Formula; Symmetry; System; Functional; Remark; Highest-frequency Γ mode without LO–TO splitting [cm⁻¹]; observed
CuGa2PS2; I-4m2; -; GGA-PBEsol; without LO-TO splitting; 374; -
trigonal Cd3Hg3Se5Te; P3m1; -; MACE-MPA-0 (machine-learned potential); without LO-TO splitting; 170; -
hexagonal C2GaMo3; P6_3/mmc; -; GGA-PBEsol; without LO-TO splitting; 663; -
rhombohedral CrSe6Zr3; R-3; -; PET-OMat-S (machine-learned potential); without LO-TO splitting; 255; -
HfZrTi4Mo2C6; Pm; -; PET-OMat-S (machine-learned potential); without LO-TO splitting; 667; -
rhombohedral Ag2Co3Ti2; R3m; -; SevenNet-l3i5 (machine-learned potential); without LO-TO splitting; 306; -
orthorhombic CrMo6V; Cmmm; -; GGA-PBEsol; without LO-TO splitting; 291; -
orthorhombic Al6Hf2Ta3; Cmmm; -; PET-OMAD-S (machine-learned potential); without LO-TO splitting; 461; -
tetragonal IrNb4Ti5; P4/mmm; -; HSE; "doubtful: it relaxed to a cell whose proportions differ from the given one's by over 8%; without LO-TO splitting"; 318; -
tetragonal AlNb8; I4/mmm; -; PET-OMAD-S (machine-learned potential); without LO-TO splitting; 296; -
monoclinic Ba4I2PtS; P2/m; -; MACE-MPA-0 (machine-learned potential); without LO-TO splitting; 147; -
In2Se3S2; Cm; -; GGA-PBEsol; without LO-TO splitting; 313; -
cubic Cs2I6Se; Fm-3m; -; PET-MAD-S 1.6 (machine-learned potential); without LO-TO splitting; 180; -
L12 Pd3Ti; -; +2.4% biaxial strain in the (111) plane, other dimensions held; HSE; without LO-TO splitting; 203; -
orthorhombic Cr5Nb; Cmmm; -; SevenNet-l3i5 (machine-learned potential); without LO-TO splitting; 283; -
orthorhombic GeO4Ru; Cmmm; -; PET-OMAD-S (machine-learned potential); without LO-TO splitting; 735; -
WCo4Ga3; P4/mmm; -; GGA-PBEsol; without LO-TO splitting; 273; -
tetragonal IrV7; I4/mmm; -; PET-OMat-S (machine-learned potential); without LO-TO splitting; 303; -
orthorhombic GeH2Sr3; Cmcm; -; GGA-PBEsol; without LO-TO splitting; 1001; -
TiCoB2; P21/c; -; PET-OMat-S (machine-learned potential); without LO-TO splitting; 958; -
tetragonal As4HfPt4Zr2; I-42m; -; PET-OMAD-S (machine-learned potential); without LO-TO splitting; 236; -
UBC; Cmcm; +2.4% biaxial strain in the (001) plane; PET-OMat-S (machine-learned potential); without LO-TO splitting; 906; -
cubic Cr4InMo; F-43m; -; PET-OMat-S (machine-learned potential); without LO-TO splitting; 328; -
cubic Ag7Pb; Fm-3m; -; GGA-PBEsol; without LO-TO splitting; 163; -
Sn4AsP3; Pm-3m; -; r²SCAN; without LO-TO splitting; 216; -
Ba2UZnO6; Fm-3m; +4.5% biaxial strain in the (001) plane, other dimensions held; GGA-PBEsol; without LO-TO splitting; 682; unstrained Ba2UZnO6 (Fm-3m): highest zone-centre phonon 762 cm⁻¹ (powder, Raman)
monoclinic NbS4Ta2; Pm; -; PET-MAD-S 1.6 (machine-learned potential); without LO-TO splitting; 399; -
cubic Co4CuTa; F-43m; -; GGA-PBEsol; without LO-TO splitting; 431; -
cubic GaPdRhTi; F-43m; -; GGA-PBEsol; without LO-TO splitting; 219; -
orthorhombic Cd3Se4TeZn2; Imm2; -; GGA-PBEsol; without LO-TO splitting; 215; -
rhombohedral S3SeSn7Te3; R3m; -; SevenNet-0 (machine-learned potential); without LO-TO splitting; 203; -
tetragonal Ag2HgSc3; P4/mmm; -; GGA-PBEsol; without LO-TO splitting; 214; -